DFT results

* magnesia, -0.8% uniaxial strain along [110]: rigid-ion Morse (force field) V/N 9.5 Å³ per atom; vs observed: unstrained MgO (Fm-3m): volume 9.35 Å³/atom (300 K, diffraction)